In$_4$Al$_3$P$_6$Sb (P1, No. 1), selenium dopant on a phosphorus site (site 1 of 6), substitution level 1/12 by LDA → computed widest gap in the density of states around E$_F$ 0.761 eV, computed energy gap between occupied and unoccupied states 0.000 eV
Ga$_2$Se$_2$Te (I4$_1$md, No. 109), palladium dopant on a gallium site, substitution level 1/12 by DSH → computed widest gap in the density of states around E$_F$ 0.969 eV, computed energy gap between occupied and unoccupied states 0.101 eV, net μ$_{spin}$ per cell 1 μ_B, maximum spin magnetic moment on a single atom 0.737 μ_B
Sr$_2$AlBiO$_6$ (P2$_1$/c, No. 14), neutral oxygen vacancy (site 3 of 3), 40-atom simulation cell by PBEsol+D3 (remark: doubtful) → computed widest gap in the density of states around E$_F$ 1.430 eV
PbSnO$_3$ (R-3c, No. 167) by HSE06 → computed widest gap in the density of states around E$_F$ 2.945 eV, computed energy gap between occupied and unoccupied states 2.945 eV [experiment: PbSnO3 (Fd-3m): band gap 2.8 eV (powder, UV-vis diffuse reflectance)]
Ba$_3$In$_2$O$_5$Se (P4/mmm, No. 123) by HSE06 → computed widest gap in the density of states around E$_F$ 1.570 eV, computed energy gap between occupied and unoccupied states 1.570 eV
SnGe3SeTe3 (Cm), neutral Ge-on-Sn antisite, 48-atom cell by HSEsol → computed widest gap in the density of states around E$_F$ 0.503 eV, computed energy gap between occupied and unoccupied states 0.503 eV
ordered Hf$_{0.25}$Zr$_{0.5}$Ti$_{0.25}$O$_2$ (C2/m, No. 12), neutral antisite hafnium on the zirconium sublattice, 36-atom simulation cell by r2SCAN → computed widest gap in the density of states around E$_F$ 2.912 eV, computed energy gap between occupied and unoccupied states 2.912 eV
BaSeS (Cmcm, No. 63), neutral selenium vacancy, 30-atom simulation cell by r2SCAN+D4 → computed widest gap in the density of states around E$_F$ 1.537 eV, computed energy gap between occupied and unoccupied states 1.537 eV
ordered Cd$_{0.6}$Hg$_{0.4}$Te (Cm, No. 8) by HSE06 → computed widest gap in the density of states around E$_F$ 0.821 eV, computed energy gap between occupied and unoccupied states 0.821 eV
ordered Mg$_{0.25}$Zn$_{0.75}$O (I4/mmm, No. 139) by r2SCAN0 → computed widest gap in the density of states around E$_F$ 4.360 eV, computed energy gap between occupied and unoccupied states 4.360 eV [experiment: Mg0.25Zn0.75O (alloy, wurtzite, P63mc): band gap 3.8 eV (film, 300 K, optical absorption)]
CrN2 (P-6m2) by r2SCAN+rVV10 → computed widest gap in the density of states around E$_F$ 0.588 eV, computed energy gap between occupied and unoccupied states 0.588 eV
GaAl2P3 (P3m1) by HSE06 → computed widest gap in the density of states around E$_F$ 2.366 eV, computed energy gap between occupied and unoccupied states 2.366 eV
Sb$_2$Se$_2$Te (R3m, No. 160), silicon dopant on a tellurium site, with 14.3% silicon by PBE0 (remark: doubtful) → computed widest gap in the density of states around E$_F$ 0.720 eV, computed energy gap between occupied and unoccupied states 0.720 eV
CsH (P-6m2, No. 187) by HSE06 → computed widest gap in the density of states around E$_F$ 3.540 eV, computed energy gap between occupied and unoccupied states 3.540 eV [experiment: CsH (Fm-3m): band gap 4.4 eV (at zero pressure)]
beta′-LiNiPO$_4$, antimony dopant on a phosphorus site, substitution level 1/6 by LDA+U → computed widest gap in the density of states around E$_F$ 2.748 eV, computed energy gap between occupied and unoccupied states 2.748 eV [experiment: undoped LiNiPO4 (Pnma): optical gap 5.1 eV (powder, main absorption edge in diffuse reflectance)]
CsPbBr$_3$ (R-3c, No. 167), gallium dopant on a lead site, substitution level 1/6 by PBEsol (remark: doubtful: the moment doesn't fit the electron count, so bands are partly filled on this k-mesh) → computed widest gap in the density of states around E$_F$ 0.657 eV, computed energy gap between occupied and unoccupied states 0.000 eV
GdTaO$_4$ (P2/c, No. 13), cadmium dopant on a gadolinium site, substitution level 1/4 by DD-r2SCANH → computed widest gap in the density of states around E$_F$ 4.997 eV, computed energy gap between occupied and unoccupied states 0.759 eV, net μ$_{spin}$ per cell 20 μ_B, maximum spin magnetic moment on a single atom 6.950 μ_B
NaLa$_2$FeO$_6$ (R-3, No. 148) by HSE06 → computed widest gap in the density of states around E$_F$ 2.723 eV, computed energy gap between occupied and unoccupied states 2.723 eV, maximum spin magnetic moment on a single atom 2.773 μ_B
MgSiO$_3$ (Imm2, No. 44) by LDA → computed widest gap in the density of states around E$_F$ 4.710 eV, computed energy gap between occupied and unoccupied states 4.710 eV [experiment: MgSiO3 (enstatite, Pbca): band gap 8.8 eV (300 K, normal-incidence specular reflectance)]
Sr$_2$SnO$_4$ (Pbam, No. 55), neutral strontium self-interstitial, 28-atom simulation cell by HSE06 (remark: doubtful) → computed widest gap in the density of states around E$_F$ 0.984 eV [experiment: undoped Sr2SnO4 (Cmce): optical gap 4.6 eV (roughly, at an unstated temperature, by optical absorption)]
Ga2BP3 (P3m1) by HSE06 → computed widest gap in the density of states around E$_F$ 1.646 eV, computed energy gap between occupied and unoccupied states 1.646 eV
Bi$_4$Si$_3$O$_{12}$ (I-43d, No. 220), molybdenum dopant on a silicon site, substitution level 1/6 by HSE06 → computed widest gap in the density of states around E$_F$ 2.781 eV, computed energy gap between occupied and unoccupied states 2.118 eV [experiment: undoped Bi4Si3O12 (I-43d): optical gap 4.35 eV (single crystal, transmission cut-off wavelength)]
SrTl$_2$SnCl$_6$ (R3, No. 146), neutral thallium vacancy (site 2 of 2), 30-atom simulation cell by r2SCAN → computed widest gap in the density of states around E$_F$ 2.652 eV, computed energy gap between occupied and unoccupied states 0.402 eV
kurgantaite SrCaH$_2$B$_5$O$_{10}$Cl by HSE06 → computed widest gap in the density of states around E$_F$ 7.069 eV, computed energy gap between occupied and unoccupied states 7.069 eV